DFT results

Mg₂InAl₃O₈ in No. 166 by SevenNet-l3i5 (machine-learned potential) → V/N 11 Å3/atom
NaAlH4 in I41/a, -3% biaxial strain in the (001) plane by PBE+D3 → computed VBM–CBM gap 4.6 eV
InSnTe2 in P4/mmm, +1% biaxial strain in the (001) plane by DFT (PBEsol) → DOS within ~0.2 eV of EF 0.420 states/eV per atom, average vF 6.079 10⁵ m/s, strain energy per atom 1.595 meV per atom, ⟨σ∥⟩ (tension positive) 1.057 GPa
RuAs in No. 186 by rSCAN → computed VBM–CBM gap 0.0 eV
anatase TiO2 in I41/amd by rigid-ion Morse (force field) → V/N 11 Å3/atom [experiment: volume 11.37 Å³/atom (298 K, diffraction)]
B2 RuAl in Pm-3m, -2% biaxial strain in the (001) plane by DFT (PBEsol) → volumetric mass density 8.225 g/cm³, ⟨dNN⟩ 2.562 angstrom, d_min(Al–first shell) 2.562 angstrom, maximum first-shell bond length around aluminum 2.562 angstrom, out-of-plane strain ε⊥ for the (001) orientation 2.084 % [experiment: unstrained RuAl (B2, Pm-3m): density 7.95 g/cm³]
Sn2Ge5Si in R3m by r2SCAN meta-GGA → V/N 25 Å3/atom
PtTl4 in Im-3m, at 4 GPa by LAK → computed VBM–CBM gap 0.0 eV
Zr₄Al₃C₆ in No. 194, +2% [112̄0] uniaxial strain, lateral dimensions fixed by DFT (PBEsol) → DOS within ~0.4 eV of EF 0.098 states/eV per atom, strain energy per atom 6.169 meV per atom, uniaxial stress σ (positive in tension) 8.149 GPa
Sr₂SnRuO₆ in No. 123 by r2SCAN meta-GGA → net magnetization 0.2 μB/atom
Sr₂HfTiO₆ in No. 123 by DFT (PBEsol) → average electron effective mass 0.63 m_e
O3-NaCoO₂ in No. 166 by WC → hole effective mass (harmonic mean over directions) 4.272 m_e